compound & space group & case & method & remark & calculated band gap [eV] & expt. \\
\hline
(11-20)-oriented Y$_3$AlN$_4$ surface & R-3m, no. 166 & slab thickness = 8.3 Å & GGA-PBEsol & - & 0.52 & - \\
(0001)-oriented alpha-quartz SiO$_2$ surface & P3$_2$21, no. 154 & slab thickness = 7.3 Å & HSE06@PBE & - & 5.53 & bulk SiO2 (quartz, P3121): band gap 9.0 eV (approximate) \\
NaTaO3 & R3c & - & rev-vdW-DF2 & - & 2.83 & NaTaO3 (orthorhombic, Pnma): band gap 4.1 eV (direct) \\
rocksalt CdS & - & - & GGA-PBEsol & doubtful: the gap is so narrow that the bands may be crossed or inverted & 0.12 & CdS (greenockite, P63mc): band gap 2.4 eV \\
fluorite-type LaH$_2$ & Fm-3m, no. 225 & - & r²SCAN & - & 0.00 & band gap 0 eV (metallic, no gap) \\
CdHgSTe & P3m1 & - & HSE & - & 0.00 & - \\
HfVSe$_4$ & P2/m, no. 10 & atomically thin sheet, 1-layer-thick film & r2SCAN+rVV10 & - & 0.00 & - \\
(100)-oriented BiVO$_4$ surface & P4/nbm, no. 125 & slab thickness = 5.6 Å & r2SCAN+rVV10 & - & 2.82 & - \\
Zn$_2$SeO & P-4m2, no. 115 & - & DFT-LDA & - & 0.00 & - \\
(110)-oriented Pb$_3$S$_2$Se surface & I4/mmm, no. 139 & slab thickness = 9.1 Å & GGA-PBEsol & - & 0.83 & - \\
CoNbO4 & C2/m & - & HSE & - & 3.32 & - \\
Sn$_2$Pt$_2$Se$_7$S & - & atomically thin sheet & HSE06@PBE & - & 1.48 & - \\
BiSbSTe$_2$ & R3m, no. 160 & atomically thin sheet, 2 ML & HSE & - & 0.80 & - \\
ordered GaP$_{0.5}$Sb$_{0.5}$ & P-4m2, no. 115 & - & GGA-PBEsol & doubtful: the gap is so narrow that the bands may be crossed or inverted & 0.09 & - \\
NiAl$_3$ & C2/m, no. 12 & - & vdW-DF-cx & - & 0.00 & NiAl3 (Pnma): band gap 0 eV (metallic, no gap) \\
L10 TiGa & P4/mmm & - & GGA-PBEsol & - & 0.00 & - \\